DFT results

DFT-LDA run on C6H5NO3 in #11, external pressure of 1 GPa finished: hole mass (harmonic mean over directions) = 2.476 m_e
TASK run on magnesium chloride, ultrathin sheet, +0.5% in-plane biaxial strain (remark: doubtful) finished: hole mass (harmonic mean over directions) = 1.143 m_e
DFT-LDA run on Ca2Al2S5 in #164, using the Ca2Al2Se5 cell parameters finished: hole mass (harmonic mean over directions) = 0.757 m_e
r²SCAN run on Rb3K3Cd6AsP5 in #157 finished: hole mass (harmonic mean over directions) = 0.121 m_e
HISS run on Y2NiO4 in I4/mmm (remark: doubtful) finished: hole mass (harmonic mean over directions) = 0.884 m_e
r²SCAN run on Cs2ScBr5 in #123 (remark: doubtful) finished: hole mass (harmonic mean over directions) = 1.323 m_e
GFN1-xTB (tight binding) run on WSe2 in P-6m2, at 1 GPa finished: hole mass (harmonic mean over directions) = 0.817 m_e [experiment: WSe2 (monolayer, P63/mmc): hole mass = 0.45 m_e (monolayer, temperature dependence of Shubnikov-de Haas oscillation amplitude)]
GGA-PBEsol run on AgBC4PN3 in #160, +1.2% uniaxial strain parallel to [11-20] (remark: doubtful) finished: hole mass (harmonic mean over directions) = 2.142 m_e
OFR2 run on Sr2ZrPdO6 in #225 finished: hole mass (harmonic mean over directions) = 2.085 m_e
GGA-PBEsol run on La3Ag3Bi4 in #220 finished: hole mass (harmonic mean over directions) = 0.432 m_e
GGA-PBEsol run on SrMn2F6 in #162 (remark: doubtful) finished: hole mass (harmonic mean over directions) = 5.451 m_e
rev-vdW-DF2 run on W3Se5Te in Cm finished: hole mass (harmonic mean over directions) = 0.990 m_e
DFT-LDA run on LiCuPb2Cl6 in #146 (remark: doubtful: it relaxed to a cell whose proportions differ from the given one's by over 8%) finished: hole mass (harmonic mean over directions) = 4.286 m_e
r²SCAN run on ordered Hg0.25Zn0.75S0.25Se0.75 in #8, (001) in-plane biaxial strain of -1.2% finished: hole mass (harmonic mean over directions) = 0.261 m_e, energy relative to the unstrained cell = 1.981 meV/atom, mean in-plane stress, positive in tension = -1.086 GPa
r²SCAN run on Li12As2BiP in Imm2, -3.6% uniaxial strain along [010], other dimensions held (remark: doubtful) finished: hole mass (harmonic mean over directions) = 0.465 m_e
GGA-PBEsol run on strontium hafnium sulfide in #63 finished: hole mass (harmonic mean over directions) = 0.572 m_e
optB88-vdW run on Mg4CdZnS6 in #10 finished: hole mass (harmonic mean over directions) = 0.822 m_e
r²SCAN+D3(BJ) run on UH2O4 in Cmce finished: hole mass (harmonic mean over directions) = 1.756 m_e
r²SCAN run on ZnAc2O4 in I4/mmm, -1% biaxial strain in the (001) plane finished: hole mass (harmonic mean over directions) = 0.696 m_e, energy relative to the unstrained cell = 2.588 meV/atom, mean in-plane stress, positive in tension = -2.676 GPa
rVV10 run on C6H4BrNO2 in #1, external pressure of 2 GPa (remark: doubtful) finished: hole mass (harmonic mean over directions) = 2.213 m_e
mBJ run on germanium disulfide in #92 finished: hole mass (harmonic mean over directions) = 1.148 m_e
rSCAN run on YScO4 in #8, (001) in-plane biaxial strain of +0.5% finished: hole mass (harmonic mean over directions) = 1.895 m_e
vdW-DF-C09 run on cesium hydride in #221, (111) in-plane biaxial strain of +1% finished: hole mass (harmonic mean over directions) = 0.430 m_e, energy relative to the unstrained cell = 0.490 meV/atom, mean in-plane stress, positive in tension = 0.289 GPa
rev-vdW-DF2 run on C6H14F2N2O10Sn2 in #2, external pressure of 3 GPa finished: hole mass (harmonic mean over directions) = 2.082 m_e
HSE run on nickel selenite in #62 (remark: not the ground state) finished: hole mass (harmonic mean over directions) = 2.603 m_e, largest spin moment on one atom = 1.770 μB [experiment: ordered moment = 2.11 μB (for Ni, 2.3 K, neutron powder diffraction)]
r²SCAN run on Cs2ScAgBr6 in #225 finished: hole mass (harmonic mean over directions) = 0.715 m_e
vdW-DF-C09 run on CsMnSb in P4/nmm finished: hole mass (harmonic mean over directions) = 0.857 m_e, largest spin moment on one atom = 4.050 μB [experiment: ordered moment = 4.31 μB (powder, for Mn, 10 K, neutron diffraction)]
rMGGAC run on Ba2SnOS3 in Immm (remark: doubtful) finished: hole mass (harmonic mean over directions) = 0.808 m_e
r²SCAN run on CaMoO4 in I41/a, at 16 GPa (remark: doubtful) finished: hole mass (harmonic mean over directions) = 2.818 m_e
r²SCAN+rVV10 run on ordered MoTe1.75Se0.25 in #8 finished: hole mass (harmonic mean over directions) = 1.582 m_e
LAK run on LaYAl2O6 in #44, external pressure of 3 GPa (remark: doubtful) finished: hole mass (harmonic mean over directions) = 1.678 m_e
r²SCAN run on barium zincate in #152, +2% uniaxial strain parallel to [0001] finished: hole mass (harmonic mean over directions) = 1.917 m_e, uniaxial stress, positive in tension = 1.722 GPa